Calculated properties

Task: estimate the SevenNet-0 (machine-learned potential) result for 2H-AgCoO2 ((0001)-plane biaxial strain: +2.25%) (remark: without LO-TO splitting).
Answer: highest phonon wavenumber at q = 0 (without LO–TO splitting) 481 1/cm

Q: What does DFT (r2SCAN) give for W2Mo (space group P-3m1) (remark: without LO-TO splitting)?
A: The highest phonon wavenumber at q = 0 (without LO–TO splitting) is 232 1/cm.

Task: estimate the DFT-PBE result for a two-dimensional structure of ordered GaSe0.5S0.5 (remark: without LO-TO splitting).
Answer: highest phonon wavenumber at q = 0 (without LO–TO splitting) 333 1/cm

Task: estimate the PET-OMat-S (machine-learned potential) result for Ti2VWMn4 (space group R-3m) (remark: without LO-TO splitting).
Answer: highest phonon wavenumber at q = 0 (without LO–TO splitting) 293 1/cm

Task: estimate the GFN1-xTB (tight binding) result for zinc-blende Si0.5Ge0.5 (remark: without LO-TO splitting).
Answer: highest phonon wavenumber at q = 0 (without LO–TO splitting) 332 1/cm
When Si0.5Ge0.5 (diamond-type random alloy, Fd-3m) is measured, the highest zone-centre phonon is 490 cm⁻¹ (film, 300 K, Raman scattering).

Task: estimate the WC result for ordered Si0.5Sn0.5 (space group Fm-3m) (remark: without LO-TO splitting).
Answer: highest phonon wavenumber at q = 0 (without LO–TO splitting) 197 1/cm

Task: estimate the DFT-PBE result for HfPtSn (space group F-43m) (remark: without LO-TO splitting).
Answer: highest phonon wavenumber at q = 0 (without LO–TO splitting) 166 1/cm

Q: What does DFT-PBE give for ScAl3O6 (space group R3) (remark: without LO-TO splitting)?
A: The highest phonon wavenumber at q = 0 (without LO–TO splitting) is 693 1/cm.